Al2TaTi (space group P4/mmm)
functional: PBE
a: 2.836 Å
c: 8.231 Å
crystal density: 7.091 g/cm³
mean nearest-neighbor separation: 2.836 Å

In2Ga3N5 (space group C2), -3% uniaxial strain along [010]
functional: HSE06@PBE
computed direct gap Eg,dir: 1.701 eV
expt.: In2Ga3N5 (alloy, P63mc): band gap = 2.05 eV (film, optical transmission)

MgLi (space group R-3m)
functional: vdW-DF-cx
average volume per atom: 21.3 Å3/atom

CoIrGeSi (space group P2_1), uniaxial strain ε = -1.5% along [100]
functional: PET-OMat-S (machine-learned potential)
average volume per atom: 13.3 Å3/atom

Cu3NiPt2 (space group P-3m1), biaxially strained by -1% in the (0001) plane
functional: PBE
near-Fermi-level density of states (DOS, window half-width ≈ 0.2 eV): 0.791 states/eV per atom
spin polarization P close to the Fermi level: -48.41 %
largest single-site spin moment (m_max): 0.692 Bohr magnetons
energy relative to the unstrained structure: 2.915 meV per atom
mean in-plane stress (negative in compression): -3.590 GPa

NiHf3Si4 (space group Pm), biaxially strained by +1.5% in the (010) plane
functional: PBE
near-Fermi-level density of states (DOS, window half-width ≈ 0.2 eV): 0.530 states/eV per atom

ThAl2C (space group R-3m)
functional: PBEsol
remark: doubtful: it relaxed to a cell whose proportions differ from the given one's by over 8%; without LO-TO splitting
highest phonon wavenumber at q = 0 (without LO–TO splitting): 1041 cm⁻¹

beta-quartz SiO2, +1.2% shear deformation between [0001] and [11-20]
functional: vdW-DF2
energy relative to the unstrained structure: -0.029 meV per atom
shear stress component: -0.076 GPa

GeSi4C5 (space group I-4)
functional: PBE
computed bandgap: 1.46 eV

CoFeGeSi (space group P2_1), biaxially strained by +0.5% in the (001) plane
functional: PBE
largest single-site spin moment (m_max): 0.786 Bohr magnetons
energy relative to the unstrained structure: 0.565 meV per atom
mean in-plane stress (negative in compression): 1.570 GPa

AlBNAs (space group Cm)
functional: PET-OMat-S (machine-learned potential)
remark: doubtful: it includes the strain energy of another functional's geometry
formation energy from the elements: -0.30 eV/atom

W3Ge2Si4 (space group Fmm2)
functional: MACE-MPA-0 (machine-learned potential)
formation energy from the elements: -0.21 eV/atom

SbVS4 (space group P3m1), biaxially strained by -3% in the (0001) plane
functional: vdW-DF-cx
near-Fermi-level density of states (DOS, window half-width ≈ 0.2 eV): 0.442 states/eV per atom
spin polarization P close to the Fermi level: 20.55 %
largest single-site spin moment (m_max): 1.033 Bohr magnetons

WO2Cl (space group P4/mmm), biaxially strained by +1.6% in the (001) plane
functional: AM05
remark: doubtful
near-Fermi-level density of states (DOS, window half-width ≈ 0.2 eV): 0.323 states/eV per atom

TiNbGe2 (space group Amm2)
functional: PBEsol
a: 8.406 Å
unit cell dimension b: 3.058 Å
c: 5.035 Å
crystal density: 7.340 g/cm³
mean nearest-neighbor separation: 2.706 Å
shortest Ti–X distance (X in the first shell): 2.695 Å

B2Al5P2As5 (space group R3m)
functional: PBE+D3
formation energy from the elements: -0.25 eV/atom